DFT results

| Compound | Space group | Method | Remark | Result | experimental value |
|---|---|---|---|---|---|
| potassium yttrium scandium sulfide K3Y2ScS6 | C2/m, #12 | hybrid DFT (HSE06) | - | computed least direct gap 3.59 eV | - |
| BaSbO3 | R-3, #148 | DFT (r2SCAN) | - | computed least direct gap 2.12 eV | BaSbO3 (breathing-distorted cubic perovskite, Fm-3m): smallest direct gap = 2.54 eV (powder, 300 K, diffuse reflectance spectroscopy) |
| CaGeB2O6 | R-3, #148 | hybrid DFT (HSE06) | - | computed least direct gap 6.94 eV; computed band gap with spin-orbit coupling 6.70 eV | - |
| Bi3DyPbSi3O13 | P63, #173 | hybrid DFT (HSE06) | 4f levels left out | computed least direct gap 5.11 eV | - |
| yttrium copper scandium oxide YCu2ScO4 | R-3m, #166 | DFT (r2SCAN) | - | computed least direct gap 2.63 eV | - |
| Cu4Al4Si7P12Se4 | P1 | hybrid DFT (HSE06) | - | computed least direct gap 2.22 eV; computed band gap with spin-orbit coupling 2.02 eV; density 3.44 g/cm³; energy above competing phases 23 meV/atom | - |
| HfSi2O6 | C2, #5 | hybrid DFT (HSE06) | - | computed least direct gap 7.13 eV; computed band gap with spin-orbit coupling 6.88 eV | - |
| zinc platinum oxide Zn2Pt3O8 | C2/m, #12 | hybrid DFT (HSE06) | - | computed least direct gap 2.68 eV | - |